Calculated properties

Formula & Symmetry & Case & Theory & Remark & Result & measured \\
\hline
Cu2CaSiS3Se & Cm & - & PET-MAD-S 1.6+D3(BJ) (machine-learned potential) & - & Voigt–Reuss–Hill shear modulus 17.00 GPa; aggregate Young's modulus Y (VRH) 46.88 GPa; ν_H 0.379; v_L (polycrystal) 4.738 km/s; isotropic aggregate V_S 2.092 km/s; θ_D from the mean sound velocity 259.9 K & - \\
Sn2AsSe & R-3m & on the lattice of Sn2AsTe & PBEsol & - & basal-plane ρλ 10.45 10⁻¹⁶ Ω m²; product of resistivity and electron mean free path along the c direction 12.36 10⁻¹⁶ Ω m² & - \\
Cd2HgTe3 & P-4m2 & - & Stillinger-Weber (force field) & - & atomic volume 33.9 A^3/atom & - \\
Pd2CdZn6 & P-62m & - & r2SCAN & - & theoretical band-gap energy 0.00 eV & - \\
Rb2TaCl6 & Fm-3m & - & MACE-MPA-0 (machine-learned potential) & without LO-TO splitting & highest phonon wavenumber at q = 0 (without LO–TO splitting) 306 cm⁻¹ & - \\
Cd4SSe3 & Pmn2_1 & at 4.5 GPa & PET-OMAD-S (machine-learned potential) & - & atomic volume 25.4 A^3/atom & - \\
PdAs2 & C2/c & - & r2SCAN & - & hole effective mass (harmonic mean over directions) 0.257 m0; Voigt–Reuss–Hill shear modulus 46.51 GPa; aggregate Young's modulus Y (VRH) 118.8 GPa; ν_H 0.278; v_L (polycrystal) 4.607 km/s & - \\
Be3Hg2ZnTe6 & P3m1 & - & PBEsol & - & compression modulus 50 GPa & - \\
Gd3Sc3TeO12 & R3 & - & PBEsol+SOC & - & electron effective mass m* 1.37 m0 & - \\
CaZrO3 & R-3c & - & r2SCAN & - & lowest zone-centre optic mode frequency (negative when imaginary) -137.3 cm⁻¹; relative permittivity ε_r (electronic contribution, averaged over directions) 4.229; zero-frequency electronic refractive index (directional average) 2.057; birefringence n_∥ − n_⊥ relative to the optic axis -0.041 & CaZrO3 (orthorhombic perovskite, Pnma): refractive index = 2.05 (at 589 nm, least principal value) \\
Hf4RuAlC2 & P-6m2 & - & r2SCAN & - & electron-phonon resistivity at 300 K 67.3 micro-ohm cm & - \\
ZnCN2 & R-3m & - & SCAN+rVV10 & doubtful & hole effective mass (harmonic mean over directions) 0.849 m0 & - \\
AgCdPO4 & I-4 & - & WC & - & ΔH_f -1.48 eV/atom & - \\
In4GeS3 & I4/mmm & - & HSE06 & - & theoretical band-gap energy 0.00 eV & - \\
In2Ga2S2TeSe & Pm & - & PBEsol & - & atomic volume 24.3 A^3/atom & - \\
Au4SnSiBi4 & Pm & - & SG4 & - & ΔH_f 0.02 eV/atom & - \\
CsNa2RhCl6 & R-3 & at 6 GPa & r2SCAN & without LO-TO splitting & highest phonon wavenumber at q = 0 (without LO–TO splitting) 346 cm⁻¹ & - \\
Mg5SSeTe3 & R3m & +1.6% uniaxial strain along [0001] & r2SCAN & without LO-TO splitting & highest phonon wavenumber at q = 0 (without LO–TO splitting) 365 cm⁻¹ & - \\
In5AlAs6 & P3m1 & -2.25% uniaxial strain along [1-100] & r2SCAN & - & lowest zone-centre optic mode frequency (negative when imaginary) 28.86 cm⁻¹ & - \\
HfZrTa2Ge2 & I4mm & +0.5% uniaxial strain along [110] & MACE-MPA-0 (machine-learned potential) & without LO-TO splitting & highest phonon wavenumber at q = 0 (without LO–TO splitting) 225 cm⁻¹ & - \\
MnRuBi4 & P2/m & - & PBEsol+DMFT & not the ground state & maximum dynamically screened moment of a d shell in the paramagnetic state 2.874 Bohr magnetons; largest instantaneous d-shell moment m_inst 3.155 Bohr magnetons & - \\
YIrCoSi2 & I-4m2 & - & r2SCAN & - & ρ 8.488 g/cm^3; mean nearest-neighbour (NN) spacing 2.480 Å; lattice parameter a 3.956 Å; unit cell dimension c 9.904 Å; average Y-site bond length (16 nearest neighbors) 3.113 Å & - \\
Ba2SrPbPt2O6 & Cm & +1.6% biaxial strain in the (010) plane & B3PW91 & - & theoretical E_g (direct) 2.525 eV & - \\
Li2PbSe2 & P-3m1 & - & HSE06 & - & ρ 5.537 g/cm^3; mean nearest-neighbour (NN) spacing 2.693 Å; lattice parameter a 4.299 Å; unit cell dimension c 7.103 Å; average Li-site bond length (7 nearest neighbors) 2.799 Å & - \\
Ba3Al2Zn & P4/mmm & - & LDA & - & theoretical band-gap energy 0.00 eV & - \\
WO2 & Fm-3m & at 10 GPa & mBEEF & - & atomic volume 9.5 A^3/atom & WO2 (P21/c) at ambient pressure: volume = 11.09 Å³/atom (diffraction) \\
SiGeC2 & P-4m2 & - & r2SCAN & doubtful: two programs disagree under PBEsol & average κ_L at room temperature (isotopically pure) 364.3 W/mK & - \\
FeGaPb & F-43m & - & HSEsol & not the ground state & atomic volume 20.1 A^3/atom & - \\
HfTa3C2N2 & P3m1 & - & r2SCAN & - & electron-phonon resistivity at 300 K 59.6 micro-ohm cm & - \\
Ga4AsBi3 & R3m & - & r2SCAN & - & lowest zone-centre optic mode frequency (negative when imaginary) 28.64 cm⁻¹ & - \\
LiHfPdIn & F-43m & - & r2SCAN & - & electron effective mass m* 0.84 m0 & - \\
RhCuAl4 & R-3m & - & r2SCAN & - & product of resistivity and electron mean free path along the c direction 12.49 10⁻¹⁶ Ω m² & - \\